scheelite-type yttrium vanadate in No. 88 | DFT-r2SCAN | atomic volume 11.8 Å³/atom [experiment: YVO4 (I41/amd): volume = 13.28 Å³/atom (diffraction)]
Cu2Ge3O8 in No. 12 | r2SCAN+rVV10 | atomic volume 10.2 Å³/atom
Hf4SnC3 in No. 194 | DFT-r2SCAN | atomic volume 14.9 Å³/atom
CrB-type yttrium monosilicide | DFT-r2SCAN | atomic volume 21.7 Å³/atom
Ga7AlBi8 in No. 216 | DFT-r2SCAN | atomic volume 32.1 Å³/atom
Sc4NiIr2 in No. 166 | DFT-r2SCAN | atomic volume 18.3 Å³/atom
Y4GaTe3 in No. 65 | DFT-r2SCAN | atomic volume 28.8 Å³/atom
CeCu2Si in No. 63 | DFT-r2SCAN | atomic volume 17.9 Å³/atom
PbMg28Cd2ZnO32 in No. 139 | r2SCANh | atomic volume 9.8 Å³/atom
melilite-type Ba2ZnGe2OS6 | DFT-r2SCAN | atomic volume 25.1 Å³/atom [experiment: volume = 24.96 Å³/atom (diffraction)]
Ba3OTe2 in No. 129 | r2SCAN+rVV10 | atomic volume 35.8 Å³/atom
tetragonal LaC2 in I4/mmm | DFT-r2SCAN | atomic volume 17.1 Å³/atom [experiment: volume = 16.95 Å³/atom (diffraction)]